DFT results

Experimentally, CuLaSTe (P21/c) has a = 6.495, b = 7.769, c = 7.466 Å (153 K, X-ray diffraction, on the paper's own axes). At the r²SCAN level, CuLaSTe (P2_1/c, monoclinic) ((010) plane strained biaxially by -1.5%) shows a cell parameter a of 6.413 Å, a b-axis length of 7.867 Å, a c-axis lattice parameter of 7.398 Å, a ρ_calc of 6.466 g/cc, an average nearest-neighbor distance ⟨dNN⟩ of 2.519 Å and a shortest bond length from La to its first coordination sphere of 2.871 Å.
According to GGA-PBEsol, HO2Tl (Pa-3, cubic) has a B0 of 135 GPa.
At the MACE-MPA-0 (machine-learned potential) level, SrHfS3 (Pm-3m) (remark: without LO-TO splitting) shows an ω_max(Γ) of 343 1/cm.
At the GGA-PBEsol level, a sheet of RuNiBr6 (remark: doubtful: the gap is so narrow that the bands may be crossed or inverted) shows a calculated band gap of 0.05 eV.
Measurements on Cu3P (P63cm) find a formation enthalpy of -0.3925 eV/atom (298 K). According to SevenNet-l3i5 (machine-learned potential), Cu3P (P-3m1) has an E_f of -0.01 eV/atom.
At the GGA-PBEsol level, InN2Sc (R-3m, rhombohedral) (ε_biax = +2% in the (0001) plane, all other strains zero) shows an E(ε) − E(0) of 13.91 meV/atom and a mean in-plane stress σ∥ (positive = tensile) of 8.999 GPa.
According to PET-OMat-S (machine-learned potential), Hg2Be3S2Se3 (R3m) has a B0 of 59 GPa.
At the PW91 level, RuSi2 (Fm-3m, cubic) (in the CoSi2 lattice) shows a mean density of states in a window of roughly ±0.2 eV centred on EF of 0.606 states/eV per atom and an average band velocity magnitude at EF of 6.491 10⁵ m/s.